Simulation summary

When ordered Ta0.5Nb0.5C in C2/m, no. 12 (atomic ordering with C2/m symmetry) is calculated with DFT-PBE, the formation energy is -0.65 eV/atom.

When Fe2Co2BC in Pm, no. 6 (uniaxial [100] strain of +3%) is calculated with DFT-PBEsol, the lattice constant a is 4.486 Å, the lattice constant b is 2.815 Å, the lattice constant c is 4.399 Å, the density is 7.544 g/cm³, the mean distance to the nearest neighbour is 1.890 Å and the shortest distance from C to its first shell of neighbours is 1.867 Å.

When ZnCrTe2 (zinc chromium telluride) in Pmmm, no. 47 is calculated with MACE-MPA-0 (machine-learned potential) (remark: not the ground state), the formation energy is -0.12 eV/atom.

When MgZn4CuO6 in P3m1 is calculated with RPBE (remark: doubtful: it includes the strain energy of another functional's geometry), the formation energy is -1.41 eV/atom.

We ran HSE06@PBE on CsCdClI2 in Pmmm, no. 47 (-1% equibiaxial strain in (010)) and found that its calculated band gap is 2.47 eV.

We ran DFT-PBEsol on SnAl3 in Cmmm and found that its bulk modulus is 65 GPa.

We ran PET-MAD-S 1.6+D3(BJ) (machine-learned potential) on Sr2PbSnF8 (strontium lead tin fluoride) in P4mm, no. 99 and found that its lowest optical phonon at the zone centre (negative if imaginary) is -33.97 cm⁻¹.

When rock-salt PbTe in Fm-3m is calculated with DFT (LDA), the calculated smallest direct gap is 0.561 eV. In the lab, it shows a smallest direct gap of 0.32 eV (rocksalt, 300 K).

When Ga5AlN6 (gallium aluminum nitride) in P31m, no. 157 is calculated with DFT-PBE, the static dielectric constant is 10.5.

We ran HSEsol on InGa2YN4 in P3m1 and found that its calculated band gap is 1.76 eV.

When ScBP2 in P-3m1, no. 164 (uniaxial [0001] strain of +1.5%) is calculated with PBE+D3(BJ), the lattice constant a is 3.208 Å, the lattice constant c is 12.53 Å, the density is 3.501 g/cm³, the mean distance to the nearest neighbour is 2.175 Å, the shortest distance from Sc to its first shell of neighbours is 2.614 Å and the longest distance from Sc to its first shell of neighbours is 2.756 Å.

We ran DFT-PBE on wolframite indium orthoniobate and found that its lattice constant a is 4.896 Å, its lattice constant b is 5.875 Å, its lattice constant c is 5.202 Å, its density is 6.032 g/cm³, its mean distance to the nearest neighbour is 1.968 Å and its β of the conventional cell is 91.05 °. Experiment gives it a = 4.836, b = 5.771, c = 5.144 Å (powder X-ray diffraction, on the paper's own axes).

We ran PBE+D4 on Al4P2AsSb in R3m, no. 160 and found that its volume is 22.9 Å³/atom.

We ran SCAN on LaCrTeO6 in P-31m, no. 162 (remark: doubtful: it includes the strain energy of another functional's geometry) and found that its formation energy is -2.19 eV/atom.

When PtNiAl3 in P3m1 (+2% biaxial strain in the (0001) plane) is calculated with MACE-MPA-0 (machine-learned potential), the energy relative to the unstrained cell is 9.506 meV/atom and the mean in-plane stress, positive in tension is 4.927 GPa.

We ran r2SCAN+rVV10 on magnesium silicon nitride (MgSiN2) in P-6m2, no. 187 and found that its calculated band gap is 0.00 eV. Experiment gives MgSiN2 (wurtzite-type superstructure, orthorhombic, Pna21) a band gap of 5.6 eV (powder, X-ray absorption and emission spectroscopy).

We ran EAM (force field) on intermetallic Fe6PtCo in P4/mmm, no. 123 (+3% equibiaxial strain in (110)) and found that its volume is 11.7 Å³/atom.

We ran PBE+D3(BJ) on Sb2Sr2ZnFe2O8 in I4/mmm, no. 139 and found that its formation energy is -1.56 eV/atom.

When Ga2Al3P3As2 in Cm, no. 8 is calculated with SevenNet-0 (machine-learned potential), the lowest optical phonon at the zone centre (negative if imaginary) is 75.09 cm⁻¹.

We ran MACE-MPA-0 (machine-learned potential) on ZnCo3C (zinc cobalt carbide) in Pm-3m, no. 221 and found that its formation energy is -0.03 eV/atom.

We ran PBE0@PBE on MgHgZnS3 (magnesium mercury zinc sulfide) in P3m1, no. 156 and found that its calculated smallest direct gap is 2.636 eV.

When a sheet of CoBr2 (+0.8% uniaxial strain along a shortest lattice vector) is calculated with PET-OMat-S (machine-learned potential), the energy relative to the unstrained cell is 0.273 meV/atom and the uniaxial stress, positive in tension is 0.261 N/m.

When titanium(IV) oxide (TiO2) in P42/nmc, no. 137 is calculated with PBE0, the calculated band gap is 4.81 eV. Experimentally, TiO2 (phase not stated) has a band gap of 3.2 eV (pure).

We ran DFT-r2SCAN on Na2ZnCoF7 in Ima2 and found that its net magnetic moment is 0.00 μB/atom.

We ran MACE-MPA-0 (machine-learned potential) on ordered In0.5Ga0.5As in Pmm2, no. 25 and found that its volume is 26.8 Å³/atom.

We ran DFT (LDA) on a 2D form of Nb2ReMoS8 (niobium rhenium molybdenum sulfide) and found that its density of states within about 0.2 eV of the Fermi level is 0.312 states/eV per atom.

We ran DFT-PBE on rubidium ozonide (RbO3) in I4/mcm, no. 140 and found that its volume is 20.0 Å³/atom.

We ran BLYP on CdSnSiGeO7 in P1 (+2.4% uniaxial strain along [010], other dimensions held) and found that its calculated smallest direct gap is 2.251 eV.

When trizinc diantimonide (Zn3Sb2) in Pn-3m, no. 224 (under 1.5 GPa) is calculated with PBE+D3(BJ) (remark: doubtful), the density of states within about 0.2 eV of the Fermi level is 0.247 states/eV per atom.

When Ca2AlTaO6 (calcium aluminum tantalum oxide) in P4/mmm, no. 123 (cell parameters taken from Pb2AlTaO6) is calculated with HSE06@PBE, the calculated band gap is 3.70 eV.

When Y2Sc5N7 (yttrium scandium nitride) in Immm, no. 71 (+3% [010]/[001] shear strain) is calculated with DFT-PBEsol, the mean distance to the nearest neighbour is 2.254 Å, the shortest distance from Sc to its first shell of neighbours is 2.218 Å and the longest distance from Sc to its first shell of neighbours is 2.326 Å.

We ran DFT-PBEsol on RuFe in Cm (-0.5% biaxial strain in the (001) plane) (remark: doubtful) and found that its density of states within about 0.2 eV of the Fermi level is 1.418 states/eV per atom, its energy relative to the unstrained cell is 1.068 meV/atom and its mean in-plane stress, positive in tension is -2.906 GPa.